First-principles data

Bi3Ba7S2 (space group #139) by DFT-PBEsol => enthalpy of formation -1.22 eV per atom
Ir8Fe3 (space group #12) by MACE-MPA-0 (machine-learned potential) => lowest optical phonon frequency at Γ (imaginary shown as negative) 79.32 cm-1
Bi3NaCs (space group #69) by DFT (LDA) => electronic DOS in a window of about ±0.2 eV centered on the Fermi energy 0.417 states/eV per atom
Ni10Pd4CoFe (space group #12), ε_[010] = +1%, uniaxial by optB86b-vdW => magnetic moment per atom 0.72 μB per atom
SnGe7C2 (space group I-4m2), +0.75% uniaxial strain along [100] by GFN1-xTB (tight binding) => cell volume per atom 20.0 Å^3/atom
Ta2Nb2SiC2 (space group R3m), R3m order with 43% unlike pairs by DFT-r2SCAN => electronic DOS in a window of about ±0.4 eV centered on the Fermi energy 0.578 states/eV per atom
C3H3BrN2O3 (space group #11), under biaxial strain of +1% in the (001) plane by HSE06+D3 => length of lattice vector a 6.900 angstrom, unit-cell parameter b 6.455 angstrom, lattice parameter c 7.020 angstrom, crystallographic density Dx 2.165 g/cm^3, average distance from each atom to its closest neighbor 1.270 angstrom, shortest bond length from N to its first coordination sphere 1.221 angstrom
TiTaFeCo (space group F-43m) by DFT (LDA) => electronic DOS in a window of about ±0.2 eV centered on the Fermi energy 1.257 states/eV per atom, mean carrier speed at the Fermi energy 2.773 10⁵ m/s, spin polarization near the Fermi level 1.54 %, largest atomic spin magnetic moment 0.551 μ_B
Ta2W3Co4 (space group P-3m1) by EAM (force field) (remark: without LO-TO splitting) => highest phonon wavenumber at q = 0 (without LO–TO splitting) 231 cm-1
SiO2 (silica) (space group #227) by rigid-ion Morse (force field) => relative total energy (P41212 phase taken as zero) 15.90 meV/atom
GaCo2Sc3 (space group #123), ferromagnetic by WC (remark: doubtful: it includes the strain energy of another functional's geometry) => enthalpy of formation -0.46 eV per atom
MgCdSeTe (space group R3m), +2% biaxial strain in the (10-10) plane by DFT-r2SCAN => cell volume per atom 31.4 Å^3/atom
ZrGe2 (zirconium digermanide) (space group #139) by PET-OMAD-S (machine-learned potential) => cell volume per atom 17.7 Å^3/atom [experiment: ZrGe2 (Cmcm): volume 17.78 Å³/atom (diffraction)]
Pt2HfNbSe8 (space group #12), at the lattice parameters of NbHfPt2S8 by HSEsol => calculated band-gap energy 0.00 eV
In2BiAs (space group P-4m2) by DFT-PBEsol => lowest optical phonon frequency at Γ (imaginary shown as negative) 31.25 cm-1
ZnGaAlS4 (space group I-4) by DFT-r2SCAN => mh* (harmonic average over directions) 0.563 m_e
InGa5BSb7 (space group R3m) by DFT-r2SCAN => cell volume per atom 28.2 Å^3/atom
SnHgAu2SSe3 (space group #8) by PET-OMAD-S (machine-learned potential) (remark: without LO-TO splitting) => highest phonon wavenumber at q = 0 (without LO–TO splitting) 305 cm-1
GaNiSe2 (space group #38) by DFT-r2SCAN => electronic DOS in a window of about ±0.4 eV centered on the Fermi energy 0.552 states/eV per atom, total-energy difference E − E(ordered I-42d) 13.84 meV/atom
Co5Al (space group P-62m), -1% biaxial strain in the (0001) plane by DFT (LDA) => electronic DOS in a window of about ±0.2 eV centered on the Fermi energy 1.325 states/eV per atom, spin polarization near the Fermi level -58.64 %, largest atomic spin magnetic moment 1.312 μ_B, E(ε) − E(0) 3.635 meV/atom, average of the two in-plane principal stresses (tension taken as positive) -5.193 GPa
Ni14CoMn (space group #38) by DFT-HSE06 (remark: doubtful: it includes the strain energy of another functional's geometry) => enthalpy of formation -0.12 eV per atom
W2Cr3 (space group #12) by PET-OMat-S (machine-learned potential) => lowest optical phonon frequency at Γ (imaginary shown as negative) 127.4 cm-1
ReTa2Te3S3 (space group #8) by DFT (LDA) => electronic DOS in a window of about ±0.2 eV centered on the Fermi energy 0.357 states/eV per atom
AgCu2 (space group #194) by optB86b-vdW => electronic DOS in a window of about ±0.2 eV centered on the Fermi energy 0.278 states/eV per atom
ZrAl3-type Pd3Mn, under biaxial strain of -1.5% in the (001) plane by DFT-PBEsol => electronic DOS in a window of about ±0.2 eV centered on the Fermi energy 0.941 states/eV per atom, spin polarization near the Fermi level -1.30 %, largest atomic spin magnetic moment 3.855 μ_B, E(ε) − E(0) 3.496 meV/atom, average of the two in-plane principal stresses (tension taken as positive) -2.871 GPa [experiment: unstrained Pd3Mn (tetragonal, I4/mmm): ordered moment 4.1 μB (for Mn, 77 K)]
Mn2SnF6 (space group #162) by PBEsol+DMFT => maximum long-time d-shell magnetic moment in the paramagnetic phase 4.917 μ_B, maximum short-time (τ = 0) d-shell moment 4.925 μ_B
P4SiSe8 (space group #216) by SevenNet-0 (machine-learned potential) => lowest optical phonon frequency at Γ (imaginary shown as negative) -98.08 cm-1
Ba2AuN (space group R3m) by MS-B86bl => cell volume per atom 28.7 Å^3/atom
Ge2SnS2Te (space group P-3m1) by DFT-r2SCAN => length of lattice vector a 4.057 angstrom, lattice parameter c 9.882 angstrom, crystallographic density Dx 5.372 g/cm^3, average distance from each atom to its closest neighbor 2.817 angstrom
W7Ti (space group #123) by PET-OMAD-S (machine-learned potential) => cell volume per atom 15.6 Å^3/atom
Ga8TeSe4S3 (space group #156) by PET-OMAD-S+D3(BJ) (machine-learned potential) => compression modulus 36 GPa
MgCd5S5Te (space group #156) by MACE-MPA-0 (machine-learned potential) => polycrystalline shear modulus in the Voigt-Reuss-Hill approximation 13.51 GPa, Young's modulus (Voigt–Reuss–Hill average) 36.90 GPa, C11 62.84 GPa, C12 38.89 GPa, C13 32.75 GPa, C33 76.49 GPa